1. β-PtO$_{2}$, temperature: 300, grain: 20: DFT (r2SCAN) lattice thermal conductivity in its best direction at 300 K by the Boltzmann equation in r2SCAN 192.30 W/(m K), mean lattice thermal conductivity with one isotope of each element at 300 K by the Boltzmann equation in r2SCAN 129.36 W/(m K), share of the heat-carrying phonons' scattering that is by four-phonon collisions at 300 K by the Boltzmann equation in r2SCAN 3 %, free path beyond which half of the heat is carried at 300 K by the Boltzmann equation in r2SCAN 154.4 nm
2. KNaSb2S4 [P1], wavelength: 1550: at 1550 nm, r2SCAN carried to HSE06's gap by Miller's rule largest phase-matched effective d at 1550 nm 5.70 pm/V, phase-matched d²/n³ at 1550 nm 2.65 pm²/V², powder's d at 1550 nm 24.04 pm/V, d for like polarisations at 1550 nm in the best direction 54.83 pm/V
3. LiVO$_{3}$ [No. 167]: DFT (r2SCAN) calculated band gap 0.97 eV; vs experiment: LiVO3 (C2/c): band gap 3.1 eV (powder, 295 K, diffuse reflectance)
4. Y$_{3}$Sb$_{5}$O$_{12}$ [No. 217]: at 0 K, r2SCAN largest clamped Pockels coefficient r 3.61 pm/V, clamped n³r in the best direction 35.9 pm/V, largest clamped n³r over the permittivity along the field 1.99 pm/V